First-principles data

Within r²SCAN, VFe2Al [Fm-3m, #225] (+1% biaxial strain in the (001) plane) is found to have a volume of 11.5 Å³/atom. LiAgGeN2 [P-4m2] was studied in GGA-PBEsol, where its volume equals 11.9 Å³/atom. PtPdNi2SiGe3 [Pm, #6] (-0.8% uniaxial strain along [001]) was studied in r²SCAN, where its volume equals 14.4 Å³/atom. Rb3Cs3Cd6AsP5 [P31m, #157] was studied in HSE, where its volume equals 32.1 Å³/atom. Measurements on unstrained C9H5N (P-1) find a volume of 11.57 Å³/atom (173 K, diffraction). Within r2SCAN+D3(BJ), C9H5N [P-1, #2] (-1.5% biaxial strain in the (001) plane) is found to have a volume of 10.6 Å³/atom. When GaSe (P63/mmc) is measured, the volume is 24.24 Å³/atom (diffraction). Within GGA-PBEsol, GaSe [F-43m] is found to have a volume of 27.9 Å³/atom. Within GGA-PBEsol, In4GaBN6 [P3, #143] is found to have a volume of 12.8 Å³/atom. Within r2SCAN+rVV10, Mo3WTe8 [Imm2, #44] (-0.8% uniaxial strain along [100]) is found to have a volume of 25.7 Å³/atom. Cr3Pb3STe5 [Cm, #8] was studied in PET-OMat-S (machine-learned potential), where its volume equals 28.5 Å³/atom. In the lab, unstrained VS (Pnma) shows a volume of 14.11 Å³/atom (diffraction). Within GGA-PBEsol, MnP-type VS (-1.6% biaxial strain in the (010) plane) is found to have a volume of 12.8 Å³/atom. Within GGA-PBEsol, WSiC2 [R3m, #160] (+0.8% uniaxial strain along [1-100]) is found to have a volume of 11.6 Å³/atom. Within PET-OMat-S (machine-learned potential), PbSn4Se5 [C2/m, #12] is found to have a volume of 28.2 Å³/atom.